Computed values

| Crystal | Symmetry | observed | Method | Volume [Å³ per atom] |
|---|---|---|---|---|
| Ti2TaVGe2 | Immm | - | r²SCAN | 15.9 |
| TaCo₃ | No. 166 | volume = 12.21 Å³/atom (diffraction) | SevenNet-l3i5 (machine-learned potential) | 12.0 |
| CoFe | No. 67 | CoFe (Pm-3m): volume = 11.66 Å³/atom (diffraction) | MEAM (force field) | 11.4 |
| Mg₂ZrCu | No. 139 | - | PET-OMat-S (machine-learned potential) | 19.2 |
| CeGa | No. 166 | - | PET-OMat-S (machine-learned potential) | 22.5 |
| WNi7 | Fm-3m | - | PET-OMat-S (machine-learned potential) | 11.4 |
| TaCoSi | No. 166 | - | LDA | 14.6 |
| GaB₄AsSb₄ | No. 8 | - | r²SCAN | 19.0 |